Simulation summary

LDA predicts that carbon on the boron site in AlB2-type NbB2 in P6/mmm (biaxial ε∥ = +1.2% on (0001), 12.5% C) has a near-Fermi-level density of states (DOS, window half-width ≈ 0.4 eV) of 0.367 states/eV per atom.
PBE gives Ti2GaAl in P4/mmm a lattice parameter along the a axis of 2.822 angstrom, a unit-cell parameter c of 8.024 angstrom, a volumetric mass density of 5.000 g cm⁻³, a mean NN distance of 2.810 angstrom and a closest atom–atom distance of 2.806 angstrom.
PBE predicts that TiNbO4 in I-4m2 has an atomic volume of 13 Å³ per atom.
WC predicts that B1 InN(001) surface (film thickness 7.0 Å) (remark: doubtful: it includes the strain energy of another functional's geometry) has a surface energy per unit area of 0.9 J m-2.
HSE06@PBE predicts that AgTlTe(010) surface in Pnma (film thickness 7.3 Å) has a calculated E_gap of 1.3 eV.
PBE+D3(BJ) predicts that a neutral selenium vacancy (next to 2 Nb and 1 W) in NbW2MoSe8 in Pmm2 (24-atom supercell) has a near-Fermi-level density of states (DOS, window half-width ≈ 0.4 eV) of 0.194 states/eV per atom.
PBE predicts that NiCu(11-20) surface in P-6m2 (film thickness 7.4 Å) (remark: doubtful) has a near-Fermi-level density of states (DOS, window half-width ≈ 0.2 eV) of 0.930 states/eV per atom and a near-EF spin polarization of -55.42 %.
rev-vdW-DF2 gives a sheet of GeTiO3 in R-3 (1-layer-thick film) an IP of 5.9 eV.
LDA gives NbWSe2S2 in Pm (remark: doubtful) a near-Fermi-level density of states (DOS, window half-width ≈ 0.4 eV) of 0.456 states/eV per atom.
PBEsol gives RuCo5 in C2/m a closest atom–atom distance of 2.415 angstrom.
In the lab, CdTe (F-43m) shows an electron affinity of 4.5 eV (300 K). PBEsol predicts that the (110) surface of zinc-blende CdTe in F-43m (6.9 Å film) has an electron affinity of 3.7 eV.
PBEsol gives lead on the silver site in delafossite LuAgO2 in R-3m (1 in every 7 substituted) a lattice parameter along the a axis of 3.386 angstrom, a unit-cell parameter c of 18.86 angstrom, an average distance from the impurity site to the 2 nearest atoms of 2.349 angstrom and a volumetric strain based on volume per atom of 1.254 %.
MS2 predicts that tantalum on the tungsten site in WGe2 in I4/mmm (11.1% Ta-doped) has a near-Fermi-level density of states (DOS, window half-width ≈ 0.4 eV) of 0.299 states/eV per atom.
As measured, bulk CaCl2 (Pnnm) has a band gap of 10.5 eV (single crystal, XPS and quantum yield). PBEsol gives orthorhombic CaCl2(010) surface in Pnnm (film thickness 12.8 Å) a calculated E_gap of 5.3 eV.
In the lab, TiO2 (P42/mnm) shows an ionisation energy of 7.36 eV (single crystal, (001) face, photoelectron spectroscopy). PBEsol predicts that bronze-phase TiO2(001) surface (film thickness 18.8 Å) has an IP of 7.0 eV.
PBEsol gives BiAuO3 in Ama2 a calculated largest Eg near the Fermi energy of 0.727 eV and a calculated electronic gap between occupied and empty levels of 0.727 eV.
PBEsol gives tungsten on the hafnium site in cubic Laves phase HfV2 (25% W-doped) a near-Fermi-level density of states (DOS, window half-width ≈ 0.4 eV) of 1.566 states/eV per atom.
PW91 gives the (110) surface of BaHg in Pm-3m (14.4 Å film) (remark: doubtful: it includes the strain energy of another functional's geometry) a surface energy per unit area of 0.4 J m-2.
Experiment gives Ag (Fm-3m) a mean surface energy of 1.086 J/m². SCC-DFTB (tight binding) gives the (111) surface of Ag in Fm-3m (4.8 Å film) a surface energy per unit area of 1.0 J m-2.
PBE predicts that ZrWO5 in Cc (remark: doubtful: it includes the strain energy of another functional's geometry) has a ΔHf of -2.6 eV atom⁻¹.
PBEsol+U gives VOF in R-3m a largest local magnetic moment (spin contribution) of 1.953 μB.
PBEsol predicts that a neutral molybdenum-on-tantalum antisite (next to 6 N) in Mo2Ta2CN3 in P3m1 (32-atom simulation cell, with respect to the elemental phases) (remark: doubtful: it includes the strain energy of another functional's geometry) has a defect formation energy of 1.1 eV.
PBE predicts that beta-Si3N4(0001) surface (film thickness 4.4 Å) has an IP of 5.8 eV.
PBEsol predicts that a (010) film of NiCu2 (t ≈ 11 Å, outermost Cu atoms replaced with Fe) has a near-Fermi-level density of states (DOS, window half-width ≈ 0.2 eV) of 0.836 states/eV per atom and a near-EF spin polarization of -46.12 %.
Experiment gives ZrO2 (phase not stated) an electron affinity of 2.5 eV. PBEsol predicts that ZrO2(100) surface in Pca21 (film thickness 10.5 Å) has an electron affinity of 3.8 eV.
When NaBiO3 (R-3) is measured, the volume is 14.31 Å³/atom (diffraction). SevenNet-0 (machine-learned potential) predicts that ilmenite NaBiO3 in R-3 has an atomic volume of 15 Å³ per atom.
PBEsol gives TaNbAsP(010) surface in Imm2 (film thickness 3.4 Å) (remark: doubtful) a vacuum work function of 4.9 eV.
PBE gives B2 CoFe(110) surface (film thickness 8.0 Å) a surface energy per unit area of 2.3 J m-2.
WC predicts that B2 CoAl in Pm-3m (remark: doubtful) has a near-Fermi-level density of states (DOS, window half-width ≈ 0.4 eV) of 0.436 states/eV per atom.
HSE06 gives a neutral carbon vacancy (site 4 of 6) in SnSiC2 in P3m1 (36-atom supercell) a calculated largest Eg near the Fermi energy of 0.237 eV, a calculated electronic gap between occupied and empty levels of 0.237 eV, a total magnetic moment per cell of 0.014 μB and a largest local magnetic moment (spin contribution) of 0.002 μB.
PBEsol+D3(BJ) predicts that a neutral nitrogen vacancy (site 2 of 2) in beta-Ge3N4 (28-atom simulation cell, N-rich chemical potentials) (remark: doubtful: it includes the strain energy of another functional's geometry) has a defect formation energy of 3.1 eV.
PBE predicts that ZrHfTi2O8 in Pm has an energy relative to the composition-weighted average of ZrTi3O8 and ZrHf3O8 in their Pm forms of 5.494 meV per atom.